TeS₂ (tellurium disulfide) (C2, #5) by r2SCAN+rVV10 → shortest S–neighbor distance in the first coordination shell 2.074 Å, longest S–X distance (X = first-shell neighbor) 2.074 Å
Sc2PBi (P63/mmc), +1.5% biaxial strain in the (11-20) plane by optB88-vdW → density of states N(E) averaged over approximately EF ± 0.2 eV 0.623 states/eV per atom, E(ε) − E(0) 2.359 meV/atom, average in-plane stress (tensile positive) 1.098 GPa
Nb4AsP3 (C2), +1.5% biaxial strain in the (001) plane, other dimensions held by HSE06 hybrid DFT → density of states N(E) averaged over approximately EF ± 0.2 eV 0.086 states/eV per atom, E(ε) − E(0) 10.78 meV/atom, average in-plane stress (tensile positive) 6.892 GPa
BaSnO₃ (barium metastannate) (C2/m, #12) by r2SCAN+rVV10 → avg. NN distance at the Ba site (3 neighbors) 2.536 Å
Mg2V2O7 (P-1), -2% biaxial strain in the (010) plane by DFT (PBEsol) → static εr 12.1; vs observed: unstrained Mg2V2O7 (P-1): static permittivity = 10.5 (polycrystal, microwave dielectric measurement)
In₄Bi₃Sb (P4̄3m, #215) by HSE06 hybrid DFT → calculated band gap 0.00 eV
ScIn₃GaN₅ (R3m, #160), -0.75% biaxial strain in the (0001) plane by PET-MAD-S 1.6+D3(BJ) (machine-learned potential) → E(ε) − E(0) 1.479 meV/atom, average in-plane stress (tensile positive) -2.233 GPa
Sr₂Zn₃Ge (Pmm2, #25) by AM05 → density of states N(E) averaged over approximately EF ± 0.2 eV 0.552 states/eV per atom
MgZr2N (R3m) by DFT (PBEsol) → electron-phonon resistivity at 300 K 32.9 uOhm cm
Hf₂AlN (P6₃/mmc, #194), on the lattice of Ti2AlN by r2SCAN+rVV10 → density of states N(E) averaged over approximately EF ± 0.2 eV 0.311 states/eV per atom
Ag2Al (C2/m) by HSE06 hybrid DFT → formation enthalpy -0.06 eV per atom
L12 PdCu₃ by MEAM (force field) → ΔE (vs. I4/mmm phase) 9.61 meV/atom
layered hexagonal MgMoN₂, +4.5% biaxial strain in the (10-10) plane, other dimensions held by PET-OMAD-S (machine-learned potential) → lowest ω_opt(Γ) (< 0 if imaginary) 95.73 cm⁻¹
GaAl2Sb3 (I-4m2) by sX-LDA → calculated direct gap Eg,dir 1.208 eV
In₄AsPSb₂ (Cm, #8), +3.6% shear strain between [010] and [100] by r2SCAN meta-GGA (remark: without LO-TO splitting) → highest phonon wavenumber at q = 0 (without LO–TO splitting) 301 cm⁻¹
MgAgTe2 (Amm2) by DFT-LDA → density of states N(E) averaged over approximately EF ± 0.2 eV 0.391 states/eV per atom, ⟨vF⟩ 4.955 10⁵ m/s, direction-averaged Drude plasma frequency 3.502 eV, direction-averaged ρλ 25.28 10⁻¹⁶ Ω m²
Hf₂TiMnAl₃ (P6mm, #183), +1% uniaxial strain along [11-20] by r2SCAN meta-GGA (remark: doubtful) → density of states N(E) averaged over approximately EF ± 0.2 eV 0.461 states/eV per atom, electron spin polarization in an energy window around EF 38.11 %, maximum site-projected spin moment 3.427 μ_B, E(ε) − E(0) 0.934 meV/atom, uniaxial stress σ (positive in tension) 1.724 GPa
Ta₂HfNbC₂ (P1̄, #2) by r2SCAN meta-GGA (remark: doubtful: this method may have relaxed the cell to another structure than the given one) → density of states N(E) averaged over approximately EF ± 0.4 eV 0.490 states/eV per atom, highest zone-center phonon frequency of the computed cell 655.3 cm⁻¹
InAl2BN4 (P-42m), +3% biaxial strain in the (001) plane, other dimensions held by optB88-vdW → E(ε) − E(0) 25.01 meV/atom, average in-plane stress (tensile positive) 12.26 GPa
LaY₄Ag (P4/mmm, #123) by HSEsol+SOC → calculated band gap 0.00 eV
WZn₇ (Fm3̄m, #225) by rSCAN → density of states N(E) averaged over approximately EF ± 0.2 eV 0.240 states/eV per atom
LiHBrI (Pm, #6) by r2SCAN meta-GGA (remark: doubtful) → orientationally averaged effective hole mass (harmonic average) 0.709 m_e
Ni₃Si (trinickel silicide) (Fm3̄m, #225) by DFT-LDA → density of states N(E) averaged over approximately EF ± 0.2 eV 0.653 states/eV per atom, ⟨vF⟩ 4.607 10⁵ m/s
HfW₃ (P4/mmm, #123), on the lattice of HfNb3 by OFR2 → density of states N(E) averaged over approximately EF ± 0.2 eV 0.978 states/eV per atom, ⟨vF⟩ 4.871 10⁵ m/s